Cs3BiCl6 (C2/c): calculated and measured properties

Density: lab: 3.64 g/cm³ (298 K) | calculated: r2SCAN+rVV10 3.88 g/cm³
Volume: lab: 36.04 Å³/atom (diffraction) | calculated: r2SCAN+rVV10 35.08 Å³/atom